When a Ni1 Pt1 Si2(110) slab in Pmc2_1 (film 9.0 angstroms in thickness) is calculated with LDA, the work function Φ is 4.99 eV. When C1 N1 Zr2 in P4/mmm is calculated with PBE, the N(E) within ~0.4 eV of EF is 0.239 states/eV per atom. When a dizirconium silicide(101) slab in I4/mcm (film 6.2 angstroms in thickness) is calculated with vdW-DF-cx, the N(E) within ~0.2 eV of EF is 1.024 states/eV per atom. When a B32 LiZn(111) slab (film 10.7 angstroms in thickness) is calculated with LDA, the work function Φ is 2.98 eV. We ran LDA on Zn4Te2SSe in Amm2 and found that its reciprocal of the direction-averaged inverse hole effective mass is 0.220 m_0 and its ΔE_mix vs. Amm2 Zn4S3Se and Amm2 Zn4Te3Se is 29.58 meV atom⁻¹. We ran PBE on an As1 Be1 Na1(11-20) slab in P6_3/mmc (film 5.7 angstroms in thickness) and found that its computed Eg (direct) is 1.294 eV. When a sheet of Sn2S3Se in Cm (2 layers) is calculated with r2SCAN+rVV10 (remark: doubtful), the electron affinity (EA) is 5.42 eV. We ran PBEsol on a Br1 Cl2 Cs1 Cu1(100) slab in Cmcm (film 10.8 angstroms in thickness) and found that its work function Φ is 5.44 eV. When an Al2 C1 S1(11-20) slab in P3m1 (film 3.5 angstroms in thickness) is calculated with HSE06@PBE, the computed band gap is 2.70 eV. We ran PBEsol on a full-Heusler Co2ZrGa(110) slab in Fm-3m (film 6.3 angstroms in thickness) and found that its net spin moment is 0.00 μ_B/atom. Measurements on Ca2N (R-3m) find a work function of 3.5 eV (photoemission). We ran r2SCAN+D3(BJ) on a calcium subnitride(11-20) slab in R-3m (film 8.9 angstroms in thickness) and found that its work function Φ is 2.27 eV. When Al4 Ni3 Pt1 in P4/mmm is calculated with PBE, the unit-cell edge length a is 2.930 angstrom and the lattice parameter c is 11.90 angstrom. When a Ge2 Ni1 Pt1(010) slab in Pmc2_1 (film 6.0 angstroms in thickness) is calculated with PBEsol, the mean nearest-neighbor separation is 2.393 angstrom, the film thickness t from the outermost nuclear positions is 4.513 angstrom and the shortest nearest-neighbor distance is 2.380 angstrom. We ran LDA on the (001) surface of monteponite (cadmium monoxide) (film 11.6 angstroms in thickness) (remark: doubtful) and found that its work function Φ is 5.19 eV. When a neutral vacancy on the scandium sublattice (site 2 of 2) in Al2 N5 Sc3 in R-3m (supercell of 40 atoms) is calculated with PBE, the average displacement of first-nearest-neighbor atoms away from the defect site is 0.111 angstrom and the largest host-atom relaxation distance is 0.113 angstrom. We ran r²SCAN on an Al2 B1 In1 P4(11-20) slab in P3m1 (film 7.5 angstroms in thickness) and found that its surface energy γ is 0.46 J/m².